According to DFT-PBE, ordered CdSe0.75Te0.25 (P3m1) (+2.4% biaxial strain in the (0001) plane) has a volume per atom of 32 Å3/atom.
According to DFT-PBE, VHfO4 (Cmmm) has a formation energy per atom of -2.9 eV atom⁻¹.
According to GW (G0W0@LDA), AlSb (aluminum antimonide) (-1.5% biaxial strain in the (001) plane) has a calculated electronic band gap of 1.4 eV. In experiments on unstrained AlSb (F-43m), the band gap is 1.62 eV (300 K).
At the DFT-PBE level, Co3PdFe3 (R3) shows a net magnetic moment μ of 1.9 μB/atom.
At the SevenNet-l3i5 (machine-learned potential) level, ordered In0.2Ga0.8Sb (Cm) shows a shear modulus (VRH average) of 16.31 GPa, an E_VRH of 40.67 GPa, a Poisson's ratio (Hill) of 0.247, an empirically estimated Vickers hardness of 2.463 GPa, an aggregate compressional wave velocity VP of 3.002 km/s and a transverse acoustic velocity vT in polycrystalline form of 1.741 km/s.
According to DFT-PBEsol, rock-salt LaAs (Fm-3m) (+1.5% uniaxial strain along [110]) (remark: doubtful) has a DOS within ~0.2 eV of EF of 0.115 states/eV per atom.
According to DFT-HSE06, ordered PbSn2Se1.5Te1.5 (P2/m) (-1.2% biaxial strain in the (001) plane) has a calculated electronic band gap of 0.0 eV.
According to DFT-r2SCAN, ScCd (Pm-3m) (on the lattice of AuCd) has a DOS within ~0.2 eV of EF of 0.916 states/eV per atom and an avg. Fermi velocity vF of 3.585 10⁵ m/s.
At the MACE-MPA-0 (machine-learned potential) level, γ-calcium sulfate (P6_222) shows a formation energy per atom of -2.4 eV atom⁻¹. When CaSO4 (P6222) is measured, the formation enthalpy is -1419.3 kJ/mol (soluble β, 298.15 K).
At the DFT-PBEsol level, HfTi2VO8 (Cmmm) (remark: doubtful) shows a DOS within ~0.4 eV of EF of 0.275 states/eV per atom and a spin polarisation of the electronic states near the Fermi level of 90.32 %.
According to rev-vdW-DF2, SnZrTe4 (P3m1) has a DOS within ~0.2 eV of EF of 0.425 states/eV per atom.
According to DFT-PBEsol, B1 beryllium oxide (remark: doubtful) has a static dielectric constant of 177. As measured, BeO (P63mc) has a static permittivity of 6.6 (at 10 GHz).
According to DFT-r2SCAN, VRbCsO3 (Cmce) has a maximum local spin moment of 0.840 Bohr magnetons.
At the r²SCAN+rVV10 level, Zr2NbScF6 (Amm2) (remark: doubtful: the cell's symmetry or starting geometry may have kept it from a lower structure) shows a volume per atom of 15 Å3/atom.
According to DFT-PBE, NiAs-type chromium arsenide has a net magnetic moment μ of 1.2 μB/atom. Experimentally, CrAs (zincblende, F-43m) has a saturation moment per atom of 1.5 μB (film, 300 K, epitaxial on GaAs(001), field in plane, SQUID magnetometry).
According to DFT (LDA), ordered Mg0.5Cd0.5Ge0.5Si0.5O3 (R3) has a calculated Eg (direct) of 3.280 eV.
According to DFT-PBEsol, ilmenite-type lithium tantalate has a volume per atom of 11 Å3/atom. Measurements on LiTaO3 (R3c) find a volume of 10.57 Å³/atom (293 K, diffraction).
At the PET-OMAD-S (machine-learned potential) level, B1 indium phosphide shows a shear modulus (VRH average) of 37.85 GPa, an E_VRH of 98.11 GPa, a total energy per atom referenced to the zinc-blende (B3) structure of 182.9 meV/atom, a Poisson's ratio (Hill) of 0.296, an aggregate compressional wave velocity VP of 4.689 km/s and a transverse acoustic velocity vT in polycrystalline form of 2.523 km/s. As measured, InP (F-43m) has a Poisson's ratio of 0.36 and a longitudinal speed of sound of 4.99 km/s. As measured, InP (zincblende, F-43m) has a shear modulus of 36.5 GPa (isotropic polycrystal average), a Young's modulus of 92 GPa (single crystal, 300 K, any direction within (111) plane, derived from measured elastic constants, ultrasound velocity) and a transverse speed of sound of 3.1 km/s (300 K).
According to HSEsol, CoMnOS (Cm) has a net magnetic moment μ of 0.0 μB/atom.
According to rVV10, MnBN2 (P-6m2) has a density ρ of 3.075 g/cm3, a mean distance to the closest neighbouring atom of 1.638 angstrom, a unit-cell edge length a of 2.837 angstrom and a Mn-site bond length averaged over the 3 nearest neighbours of 1.638 angstrom.
According to rSCAN, ordered Cd0.5Hg0.5S (R3m) (remark: doubtful: it includes the strain energy of another functional's geometry) has a formation energy per atom of -0.5 eV atom⁻¹.
According to DFT-PBEsol, Hg3Cd3S5Se (P3m1) has a C44 of 13.46 GPa, a Poisson's ratio (Hill) of 0.376, an aggregate compressional wave velocity VP of 3.552 km/s, a transverse acoustic velocity vT in polycrystalline form of 1.583 km/s and a θD from elastic constants of 180.1 K.
According to DFT-PBEsol, NiFeMn (Imm2) (remark: doubtful) has an avg. Fermi velocity vF of 2.168 10⁵ m/s.
According to DFT-PBE, cubic perovskite lanthanum cobaltite has a net magnetic moment μ of 0.3 μB/atom. Experimentally, LaCoO3 (perovskite, pseudocubic) has a saturation moment per atom of 0.7 μB (10 K, per Co, at 25 kOe in plane; epitaxial film, tensile-strained on SrTiO3/Si(100), SQUID magnetometry).
According to DFT-r2SCAN, GaIn3N3As (Pm) (-3.6% uniaxial strain along [100]) has a volume per atom of 17 Å3/atom.
According to Stillinger-Weber (force field), Cd2Zn2S3Se (P3m1) has a C44 of 29.35 GPa.
At the SCAN level, rutile hafnium oxide (remark: doubtful: it includes the strain energy of another functional's geometry) shows an energy difference ΔE with respect to the fluorite structure of -48.65 meV/atom.
According to DFT-PBEsol, YNbO4 (yttrium niobate) (P2/c) (-1% biaxial strain in the (010) plane) has a unit-cell edge length a of 5.039 angstrom, a unit-cell parameter b of 5.446 angstrom, a unit-cell edge length c of 5.228 angstrom, a density ρ of 5.722 g/cm3, a mean distance to the closest neighbouring atom of 1.959 angstrom and a shortest center-to-vertex distance in the Y coordination polyhedron of 2.270 angstrom. As measured, unstrained YNbO4 (β-fergusonite, C2/c) has a density of 5.57 g/cm³ (calculated from cell).
According to DFT-r2SCAN, Os3Ga (Fm-3m) has a DOS within ~0.2 eV of EF of 0.935 states/eV per atom and an avg. Fermi velocity vF of 2.896 10⁵ m/s.
At the DFT-PBE level, CuPt-ordered In0.5Ga0.5P (R3m) (+2% biaxial strain in the (0001) plane, other dimensions held) shows a strain-induced change in total energy of 8.651 meV/atom and a mean in-plane stress (negative in compression) of 2.897 GPa.
According to rVV10, Cu (copper) has a N(EF) of 0.308 states/eV per atom, an avg. Fermi velocity vF of 10.92 10⁵ m/s, a shear modulus (VRH average) of 48.17 GPa, an E_VRH of 129.3 GPa, a C11 of 170.0 GPa and a C12 of 120.7 GPa. As measured, it has a shear modulus of 47 GPa (298 K), a Young's modulus of 117 GPa (hard temper), a C11 of 176.2 GPa (0 K, adiabatic) and a C12 of 121.4 GPa (single crystal, 300 K).
According to optB86b-vdW, HgBa (Pm-3m) (-1% biaxial strain in the (001) plane) has a DOS within ~0.2 eV of EF of 0.696 states/eV per atom, an avg. Fermi velocity vF of 6.741 10⁵ m/s, a strain-induced change in total energy of 1.455 meV/atom and a mean in-plane stress (negative in compression) of -0.556 GPa.